First-principles data

crystal & space group & system & theory & remark & E_f [eV/atom] & observed \\
\hline
CaPbTi₂O₆ & Pmm2 & - & SevenNet-0 (machine-learned potential) & - & -2.77 & - \\
Ta2MoCd & Fm-3m & - & r2SCAN & - & 0.25 & - \\
K₂PbZnAs₂ & P6̄m2 & - & PBEsol & - & -0.16 & - \\
CoGe & Pnma & - & MACE-MPA-0 (machine-learned potential) & - & -0.23 & - \\
AgGaHf₂O₆ & P4/mmm & - & PBE & doubtful: it includes the strain energy of another functional's geometry & -1.99 & - \\
YGaN₂ & P3̄m1 & - & PET-OMat-S (machine-learned potential) & - & -0.79 & - \\
EuRuGe2 & Pnma & - & PBE+U & - & -0.45 & - \\
Hf₃CN₂ & C2/m & - & PBEsol & - & -1.72 & - \\
PtSTe & P6̄m2 & - & LDA & doubtful: it includes the strain energy of another functional's geometry & 0.00 & - \\
AgTaO₃ & R3̄c & - & PBEsol & - & -2.03 & - \\
GeTe & P6̄m2 & - & PET-OMAD-S (machine-learned potential) & - & 0.06 & GeTe (R3m): formation enthalpy -33.4 kJ/mol, or -0.173 eV/atom (298 K) \\
CaGd₂OS₃ & Pnma & - & PBE+U & - & -2.65 & - \\
Zn₂Cd₃Sn₃O₈ & P4mm & - & LDA & doubtful: it includes the strain energy of another functional's geometry & -1.13 & - \\
YCo4Al4Sn4 & I4/mmm & - & PBE & - & -0.28 & - \\
CoPt & Pm-3m & - & PBEsol & - & 0.12 & CoPt (P4/mmm): formation enthalpy -25 kJ/mol, or -0.13 eV/atom (thermochemical compilation) \\
CoPtPdAg & Pmmm & - & r2SCAN & doubtful: it includes the strain energy of another functional's geometry & 0.03 & - \\
ordered Sn₀.₆Si₀.₄ & R3m & - & PBEsol & - & 0.12 & - \\
LaBiAl₂O₆ & Imm2 & - & PBEsol & - & -2.83 & - \\
EuGeN₂ & P3m1 & - & r2SCAN+rVV10 & doubtful: it includes the strain energy of another functional's geometry & -0.49 & - \\
InCuO & P4₃22 & - & MACE-MPA-0 (machine-learned potential) & - & -0.56 & - \\
In₃PAsSb & Imm2 & - & revPBE & doubtful: it includes the strain energy of another functional's geometry & -0.16 & - \\
In₂GeSiO₇ & Cm & - & PBE & doubtful: it includes the strain energy of another functional's geometry & -1.87 & - \\
Pb₃CGe₂ & P3m1 & - & PBEsol & - & 0.82 & - \\
LiRhPtBi & F4̄3m & - & PBE & doubtful: it includes the strain energy of another functional's geometry & -0.18 & - \\
ordered GeS₁.₇₅Se₀.₂₅ & R3m & - & PBEsol & - & -0.26 & - \\
ordered Cd₀.₂₅Zn₀.₇₅O & P1 & P1 configuration, 42% heteroatomic pairs & PBE & doubtful: it includes the strain energy of another functional's geometry & -1.28 & - \\
TaNbW₂Se₈ & Pmm2 & - & PBE+D3(BJ) & - & -0.68 & - \\
Co₃Pt₂Ni₃ & P4̄m2 & - & LDA & - & -0.04 & - \\
Ti₄Ta₄CN₇ & Amm2 & - & MACE-MPA-0 (machine-learned potential) & - & -1.31 & - \\
LuNi₅ & P6/mmm & - & r2SCAN & doubtful: it includes the strain energy of another functional's geometry & -0.30 & - \\
Ga₂InAlP₄ & P3m1 & P3m1 configuration, 10% heteroatomic pairs & LDA & doubtful: it includes the strain energy of another functional's geometry & -0.37 & - \\
SnPN₃ & Amm2 & - & PET-OMat-S (machine-learned potential) & - & -0.04 & - \\